Computed values

Formula & Symmetry & Case & Functional & Remark & EA [eV] & expt. \\
\hline
(0 1 0)-oriented M'-yttrium orthotantalate surface & - & 5.4-Å-thick slab & HSE06@PBE & - & 2.26 & - \\
InAs (indium monoarsenide) & - & (110) slab, ~9 Å thick & PBE+D3(BJ) & - & 4.01 & - \\
(1 0 0)-oriented MnCdS2 surface & No. 31 & 4.1-Å-thick slab & GGA-PBE & - & 4.07 & - \\
(11-20)-oriented Cs4PBr surface & No. 166 & 9.4-Å-thick slab & r²SCAN & - & 1.53 & - \\
Ag2TaNbO6 & R-3 & (11-20) surface, 8.2 Å film & DFT-LDA & - & 4.64 & - \\
ordered Sn0.25Ge0.75C & - & freestanding sheet & SCAN & - & 2.69 & - \\
Ga2TeSe & P63mc & sheet, 1 layer & SCAN & doubtful & 4.03 & - \\
NbSe2Br2 & No. 2 & freestanding sheet, 1L & HSE & - & 3.86 & - \\
(0 1 0)-oriented SnTiO4 surface & No. 65 & 13.3-Å-thick slab & HSE & - & 4.97 & - \\
(1 1 0)-oriented β-cristobalite silicon(IV) oxide surface & No. 122 & 7.1-Å-thick slab & r²SCAN & - & 4.04 & SiO2 (phase not stated): electron affinity = 0.9 eV \\
ordered SbSBr0.5I0.5 & No. 31 & freestanding sheet, 1L & DFT-LDA & - & 4.20 & - \\
MgGeAs2 (magnesium germanium diarsenide) & No. 122 & (1 1 0) surface plane, 10.6-Å-thick slab & HSE & - & 4.11 & - \\
(1 1 0)-oriented zinc-blende gallium monophosphide surface & No. 216 & 13.6-Å-thick slab & r²SCAN & - & 4.31 & electron affinity = 3.74 eV ((110) face, photoemission ionisation energy less the band gap) \\
(1 0 0)-oriented AlGa2Sb3 surface & No. 44 & 4.4-Å-thick slab & DFT-LDA & - & 3.90 & - \\
ordered GaSe0.5S0.5 & - & neutral missing Ga atom (next to 1 Ga and 3 Se) in a sheet, calculated in a cell of 36 atoms & GGA-PBEsol & doubtful & 5.74 & - \\
GeSe2 (germanium(IV) selenide) & No. 122 & (1 1 0) surface plane, 12.9-Å-thick slab & GGA-PBE & - & 4.67 & - \\